First-principles data

crystal, symmetry, case, measured, theory, remark, result
SnGeSi₂O₈, Immm, uniaxial [100] strain of -1%, -, PBE+D3, -, computed minimum direct band gap 2.678 eV
lithium gold chloride (LiAuCl₂), R-3m, under 9 GPa, -, HSE06+SOC, -, computed minimum direct band gap 2.992 eV
alpha-Ga₄GeO₈, -, under 6 GPa, Ga4GeO8 (C2/m) at ambient pressure: volume = 10.84 Å³/atom (diffraction), GFN1-xTB (tight binding), -, average volume per atom 10.9 A^3/atom
lead tin ruthenium oxide (Pb₃SnRu₂O₉), P4/mmm, +1.5% (001) biaxial strain, -, PBEsol, -, unit-cell parameter a 4.042 Å; cell parameter along the c axis 11.85 Å; density 9.320 g cm⁻³; ⟨dNN⟩ 2.144 Å; minimum first-shell distance around O 1.915 Å; longest O bond length in the first coordination shell 2.055 Å
ordered ZrGa₁.₅Al₁.₅, I-4m2, -0.8% (001) biaxial strain, -, PBEsol, -, density of electronic states g(E) within roughly 0.2 eV on either side of the Fermi level 0.243 states/eV per atom; ΔE vs. the undeformed cell 1.790 meV per atom; direction-averaged in-plane stress σip (positive for tension) -2.097 GPa
Mg6ZnO7, R-3m, +2.4% biaxial strain in the (0001) plane, -, PBE, -, strain perpendicular to the (0001) plane -0.965 %
AlB₃N₄, R3m, under 3 GPa, -, PBE, -, unit-cell parameter a 2.702 Å; cell parameter along the c axis 26.65 Å; density 3.413 g cm⁻³; ⟨dNN⟩ 1.579 Å; minimum first-shell distance around B 1.525 Å; longest B bond length in the first coordination shell 1.648 Å
Pt, -, -, "shear modulus = 64 GPa (approximate, sample dependent), Young's modulus = 170 GPa (fcc, 293 K), C11 = 346.7 GPa (cubic, single crystal), C12 = 245.8 GPa (single crystal, 300 K, inelastic X-ray scattering)", r²SCAN+rVV10, -, density of electronic states g(E) within roughly 0.2 eV on either side of the Fermi level 1.736 states/eV per atom; mean Fermi speed 4.321 10⁵ m/s; GH 56.62 GPa; polycrystalline Young's modulus (Hill) 159.2 GPa; C11 344.6 GPa; C12 252.7 GPa
ordered Cd₀.₅Zn₀.₅S, P3m1, uniaxial [1-100] strain of -0.75%, -, PBE, -, "orientationally averaged effective hole mass (harmonic average) 0.416 mₑ; ΔE vs. the undeformed cell 0.296 meV per atom; uniaxial stress (+ tensile, − compressive) -0.454 GPa"
Zn₄TeSe₂S, P-42m, -, -, Stillinger-Weber (force field), -, average volume per atom 23.6 A^3/atom
NaLaS2, R-3m, at 4.5 GPa, -, GW (G0W0@PBE), -, computed minimum direct band gap 3.764 eV
tantalum vanadium carbide (TaVC₂), P-6, -, -, MACE-MPA-0 (machine-learned potential), -, bulk elastic modulus 230 GPa
akimotoite (MgSiO₃), -, uniaxial [0001] strain of +2%, "unstrained MgSiO3 (R-3): highest zone-centre phonon = 802 cm⁻¹ (powder, 293 K, Raman spectroscopy)", rigid-ion Morse (force field), without LO-TO splitting, highest optical phonon frequency at Γ 902 cm^-1
C, Fd-3m, -, "band gap = 5.4 eV (diamond, 298 K)", r²SCAN+rVV10, -, computed band-gap energy 4.30 eV
SrCaMn₂Bi₄ intermetallic, P4mm, -, -, PBE, not the ground state, unit-cell parameter a 4.591 Å; cell parameter along the c axis 10.95 Å; density 7.728 g cm⁻³; ⟨dNN⟩ 3.087 Å
titanium hafnium molybdenum silicide (TiHfMoSi₆), P2, -, -, PET-MAD-S 1.6 (machine-learned potential), -, bulk elastic modulus 153 GPa